Computed values

formula; symmetry; system; experiment; theory; theoretical bandgap [eV]
antifluorite potassium telluride; -; uniaxial strain ε = +2% along [001]; -; HSE06@PBE; 2.81
thallium antimony telluride (TlSbTe2); R-3m; -; -; DFT-LDA; 0.00
cubic rubidium telluride; -; uniaxial strain ε = -3% along [001]; unstrained Rb2Te (phase not stated): band gap 3.3 eV; HSE; 2.58
3C-SiC; F-43m; +4.5% uniaxial strain along [111]; unstrained SiC (3C, F-43m): band gap 2.36 eV (298 K); GW (G0W0@PBE); 2.03
tetragonal platinum(II) sulfide; -; -; band gap 0.64 eV (thermal gap); HSE03; 1.43
NaN3; R-3m; -; -; GW (G0W0@PBE); 7.52
NaCl-type strontium telluride; -; biaxial ε_∥ = +3.6%, (111) plane; unstrained SrTe (Fm-3m): smallest direct gap 3.6 eV (optical spectroscopy); GW (G0W0@PBE); 2.70
AlBaGeH; P3m1; -; -; DFT-LDA; 0.61
zinc-blende aluminum arsenide; -; -; band gap 2.17 eV (298 K); DFT-LDA; 1.37
HfRh3; Pm-3m; -; band gap 0 eV (Cu3Au type, a metal, no gap); GGA-PBEsol; 0.00
LiScS2; R-3m; -; -; MS2; 1.90
w-BN; P63mc; -; BN (phase not stated): band gap 6.4 eV (300 K, indirect); B3LYP; 7.26
alpha-magnesium hydride; P42/mnm; -; -; AM05; 3.41
LaNb2O8Y; C2; -; -; PBE0@PBE; 6.26
wurtzite zinc sulfide; P63mc; -; band gap 3.91 eV (2H, 2 K, gap at Gamma); DFT-LDA; 2.19
CaSb2Sn2; P-3m1; -; -; HSEsol; 0.00
dolomite-type C2CdMgO6; R-3; -; -; r²SCAN; 4.43
AlB2-type VB2; P6/mmm; +4.5% shear strain between [0001] and [11-20]; unstrained VB2 (P6/mmm): band gap 0 eV (a metal, no gap); r²SCAN; 0.00
AlB3N4; P-43m; -; -; PW91; 3.68
AsBeLi; P4/nmm; -; -; GW (G0W0@PBE); 1.81
hexagonal ReB2; P63/mmc; -; -; revPBE; 0.00
rock-salt MgS; Fm-3m; at 5 GPa; -; GGA-PBE; 2.73
TiSiO4; I-4m2; +2.4% uniaxial strain along [110]; -; GGA-PBEsol; 2.11
C2HfSi; P-4m2; uniaxial strain ε = -1% along [100]; -; GGA-PBEsol; 0.00
ordered Ge0.75Si0.25; P-4m2; biaxial ε_∥ = +3%, (001) plane; -; PBE0; 1.12
MoW2; Immm; -; -; BLYP; 0.00
Hg4SeTe3; P-4m2; -; -; GGA-PBEsol; 0.00
rock-salt rubidium iodide; -; -; band gap 6.1 eV (rocksalt); GLLB-SC; 7.35
cubic perovskite cesium cadmium fluoride; -; -; -; GW (G0W0@PBE); 6.16
AlCMoNb; P-6m2; -; -; GGA-PBE; 0.00
ordered Si0.5Sn0.5; P-6m2; -; -; r²SCAN; 0.38
BeTe; F-43m; at 2 GPa; BeTe (zincblende, F-43m) at ambient pressure: band gap 2.7 eV; GW (G0W0@PBE); 2.74